Computed values

GGA-PBEsol run on Ni3B2 in Immm, +2% uniaxial strain along [001] finished: atomic volume = 8.4 Å3/atom
r2SCAN meta-GGA run on RuNi2Cu3 in Pm finished: atomic volume = 11.5 Å3/atom
SG4 run on La3C2 in R-3m, at 5 GPa finished: atomic volume = 21.9 Å3/atom
GGA-PBEsol run on Pd5Cu3 in P4/mmm finished: atomic volume = 13.4 Å3/atom
PET-OMat-S (machine-learned potential) run on MnFe3PtNi in Pmm2, at 5 GPa finished: atomic volume = 11.3 Å3/atom
HSE06 hybrid DFT run on Co6NbTa in Pmm2 finished: atomic volume = 13.0 Å3/atom
GGA-PBEsol run on Ag2YGaGeO6 in C2 finished: atomic volume = 14.0 Å3/atom
PBEsol+D3(BJ) run on Zn4CdS2Se3 in I-4m2 finished: atomic volume = 22.0 Å3/atom
MACE-MPA-0+D3(BJ) (machine-learned potential) run on B2Br3I3 in P-6, at 3 GPa finished: atomic volume = 30.4 Å3/atom
GGA-PBEsol run on gold in Fm-3m, -1.5% biaxial strain in the (111) plane finished: atomic volume = 17.1 Å3/atom; vs measured: unstrained Au (Fm-3m): volume = 16.88 Å³/atom (293 K, diffraction)
HISS+SOC run on Ga3K2 in I4/mmm finished: atomic volume = 27.8 Å3/atom
r²SCAN+rVV10 run on HgGeS in P3m1 finished: atomic volume = 25.1 Å3/atom
MACE-MPA-0 (machine-learned potential) run on HfMnCoRh in F-43m, +1% uniaxial strain along [001] finished: atomic volume = 14.9 Å3/atom
r²SCAN+D3(BJ) run on NbW3S3Se5 in P3m1, +1% biaxial strain in the (0001) plane finished: atomic volume = 20.2 Å3/atom
GGA-PBEsol run on Ba2NaO6At in Fm-3m, -2.4% uniaxial strain along [001] finished: atomic volume = 14.9 Å3/atom
GGA-PBEsol run on Al2Ga2AsSb3 in Fmm2, Aem2 order finished: atomic volume = 27.3 Å3/atom